DFT results

Crystal, Symmetry, Functional, Remark, Formation enthalpy [eV atom⁻¹], measured
wurtzite ZnSe, P6₃mc, DFT (PBEsol), -, -0.66, ZnSe (F-43m): formation enthalpy = -164 kJ/mol (experimental value from handbooks)
Ca₂Pd₃Ga, R3̄m, AM05, doubtful: it includes the strain energy of another functional's geometry, -0.76, -
RuRh₂Pt, I4̄m2, WC, -, 0.00, -
MgLaNS, P4/mmm, DFT-LDA, -, -1.41, -
Ge₆SiO₈, F4̄3m, DFT (PBEsol), -, -1.51, -
Bi₃SbO₂Se₄, Cm, MACE-MPA-0+D3(BJ) (machine-learned potential), -, -0.73, -
In₂AsSb, P4/nmm, PET-OMat-S (machine-learned potential), -, 0.00, -
AgGaGe₅, P4/mmm, HSE06 hybrid DFT, -, 0.39, -
Ti₂Pd₃, C2/m, r2SCAN meta-GGA, -, -0.59, -
YInS₂, R3̄m, DFT-LDA, -, -1.52, -
Rh₄NiPtAl₆, I4/mmm, TPSS, doubtful: it includes the strain energy of another functional's geometry, -0.98, -
Cd₂Pb₂SeTe₃, R3m, HSE06 hybrid DFT, -, -0.46, -